Calculated properties

According to r²SCAN, monoclinic CoNiSn2 [P21/m] has a V/N of 16.3 Å3/atom. According to EAM (force field), tetragonal Ag3Ni [P4/mmm] (remark: without LO-TO splitting) has a highest Γ-point phonon frequency of 207 cm⁻¹. According to HSEsol, an ultrathin sheet of VCl3 (in the TiCl3 lattice) has a magnetic moment of 0.50 μB per atom. At the r²SCAN level, tetragonal PtNi8 [I4/mmm] (moments aligned ferromagnetically) shows an a of 7.520 Å, a cell parameter along the c axis of 3.546 Å, a ρ_calc of 11.01 g/cm^3 and a mean distance to the closest neighbouring atom of 2.447 Å. At the vdW-DF-cx level, BaSrAg2Sb2 [P-3m1] (remark: doubtful: the gap is so narrow that the bands may be crossed or inverted) shows a computed Eg (direct) of 0.225 eV. At the GGA-PBEsol level, trigonal Cd6Mg2Se5Te3 [P3m1] shows a V/N of 30.0 Å3/atom. According to PET-MAD-S 1.6 (machine-learned potential), cubic Hf3NbRh12 [Im-3m] (under 4 GPa) has a V/N of 14.6 Å3/atom. At the r²SCAN level, USi2 [I41/amd] shows a formation energy per atom of -0.27 eV/atom. As measured, it has a formation enthalpy of -131 kJ/mol, or -0.451 eV/atom (direct-reaction calorimetry). At the LAK level, tetragonal CrPd3 [I4/mmm] (under 10 GPa) shows a magnetic moment of 0.84 μB per atom. According to PET-OMat-S (machine-learned potential), Ti3Co2Cu2Al [Pmm2] (remark: without LO-TO splitting) has a highest Γ-point phonon frequency of 302 cm⁻¹. According to r2SCAN+rVV10, rhombohedral In2Ge3S3Te3 [R3m] has a ρ_calc of 5.580 g/cm^3, a mean distance to the closest neighbouring atom of 2.693 Å, an a of 3.987 Å, a cell parameter along the c axis of 60.08 Å and an average distance from the In site to its first coordination shell of 2.827 Å. According to rMS-RPBEl, WCo2Zn [P4/mmm] has a density of states N(E) averaged over approximately EF ± 0.2 eV of 0.643 states/eV per atom and an average vF of 4.503 10⁵ m/s. At the GGA-PBEsol level, orthorhombic FeCuSi [Cmcm] shows a distance from Fe to its farthest first-shell neighbor of 2.596 Å. At the DFT-LDA level, trigonal ordered SnS1.5Te0.5 [P3m1] (+1.5% uniaxial deformation along [1-100]) shows a density of states N(E) averaged over approximately EF ± 0.2 eV of 0.254 states/eV per atom. According to PET-OMat-S+D3(BJ) (machine-learned potential), trigonal La2CCl2 [P-3m1] has a formation energy per atom of -1.56 eV/atom. At the HSE level, Na2ZnSiTe4 [I-4] (at 2 GPa) (remark: doubtful: it relaxed to a cell whose proportions differ from the given one's by over 8%) shows a computed bandgap of 2.12 eV. At the DFT-LDA level, tetragonal SbO2 [I41/amd] shows a V/N of 15.1 Å3/atom. Experimentally, SbO2 (Pna21) has a volume of 12.90 Å³/atom (diffraction). According to vdW-DF, parkerite-type Pd3Bi2Se2 (-0.75% uniaxial deformation along [001]) has a density of states N(E) averaged over approximately EF ± 0.4 eV of 0.382 states/eV per atom, an E(ε) − E(0) of 0.187 meV per atom and a uniaxial stress (+ tensile, − compressive) of -0.312 GPa. At the MACE-MPA-0 (machine-learned potential) level, W2Pt4CuNi [P4/nmm] shows a bulk modulus B of 288 GPa. At the HSE level, monoclinic Pb3STeSe [C2/m] (+2.4% (100) biaxial strain, out-of-plane dimension fixed) shows a conduction-band effective mass of 0.17 m₀. At the PET-OMat-S (machine-learned potential) level, orthorhombic Mo2RhNi5 [Amm2] shows a lowest zone-center optical phonon frequency (negative if imaginary) of 118.5 cm⁻¹. At the r²SCAN level, trigonal Sr2AgHgBi2 [P3m1] ((0001) in-plane biaxial strain of +0.75%) shows an out-of-plane strain ε⊥ for the (0001) orientation of -0.782 %. According to vdW-DF-C09, monoclinic HfNbPt2S8 [P2/m] has a density of states N(E) averaged over approximately EF ± 0.4 eV of 0.381 states/eV per atom. According to TPSSh, triclinic Sn2SiGe3Se12 [P1] has a computed bandgap of 1.95 eV. At the GGA-PBEsol level, tetragonal In3GaAs3P [P4/mmm] ((001) in-plane biaxial strain of +1.2%) shows a density of states N(E) averaged over approximately EF ± 0.2 eV of 0.555 states/eV per atom, an E(ε) − E(0) of 3.130 meV per atom and an average in-plane stress (σxx + σyy)/2 (tensile > 0) of 2.017 GPa. According to r²SCAN, monoclinic La3YSc2O6 [C2/m] (+1% uniaxial deformation along [001]) has an a of 6.652 Å, a cell parameter along the b axis of 11.45 Å, a cell parameter along the c axis of 6.711 Å, a ρ_calc of 4.779 g/cm^3, a mean distance to the closest neighbouring atom of 2.159 Å and a shortest Y nearest-neighbour distance of 2.149 Å. According to GGA-PBEsol, Al6C3N2 [R-3m] (-1% uniaxial strain along [1-100]) has a computed bandgap of 0.00 eV. At the AM05 level, tetragonal FePt4Zn [P4/mmm] ((001) in-plane biaxial strain of -3%) shows a magnetic moment of 0.58 μB per atom. At the r2SCAN+SOC level, rhombohedral W4C3 [R-3m] shows a V/N of 11.3 Å3/atom. According to GGA-PBEsol, Zr2TiMg3 [P4/mmm] has a density of states N(E) averaged over approximately EF ± 0.2 eV of 0.700 states/eV per atom, a GH of 29.79 GPa, an E_VRH of 78.88 GPa, an elastic stiffness coefficient c11 of 87.17 GPa, an elastic stiffness coefficient c12 of 67.49 GPa and an elastic stiffness coefficient c13 of 70.32 GPa. At the GGA-PBEsol level, rhombohedral B2Al3NP4 [R3m] shows a formation energy per atom of -0.39 eV/atom. According to MACE-MPA-0 (machine-learned potential), SrNbAsO2 [P4/mmm] has a GH of 51.09 GPa, an E_VRH of 134.4 GPa, an elastic stiffness coefficient c11 of 245.2 GPa, an elastic stiffness coefficient c12 of 120.5 GPa, an elastic stiffness coefficient c13 of 45.73 GPa and an elastic stiffness coefficient c33 of 202.8 GPa.